Simulation summary

Ga3AlN3As in Cm was studied in SevenNet-l3i5 (machine-learned potential) (remark: without LO-TO splitting), where its top zone-centre optical mode equals 573 cm⁻¹.

Within PBEsol, Zr3N2 in R3m is found to have a lowest zone-centre optic mode frequency (negative when imaginary) of 84.87 cm⁻¹.

GeTeSe in P3m1 was studied in LDA, where its cell volume per atom equals 23 Å³ per atom.

Within r2SCAN, W2GaCuO6 in R3 is found to have a DOS within ~0.2 eV of E_F of 0.521 states/eV per atom.

Within PBEsol, Ca4SnAs in P4/mmm is found to have an intrinsic resistivity at 300 K of 37 micro-ohm cm.

Within r²SCAN+D3(BJ), NbSe2 in R-3m is found to have a cell volume per atom of 22 Å³ per atom. In experiments on NbSe2 (P-6m2), the volume is 22.24 Å³/atom (diffraction).

InSrClBr2 in P2_1/m ((001) in-plane biaxial strain of +1.2%) was studied in r2SCAN, where its total energy per atom referenced to zero strain equals 0.770 meV atom⁻¹ and its average in-plane normal stress (+ tensile, − compressive) equals 0.295 GPa.

Cr4AlInB4 in C2/m was studied in HSE06, where its calculated E_g equals 0.0 eV.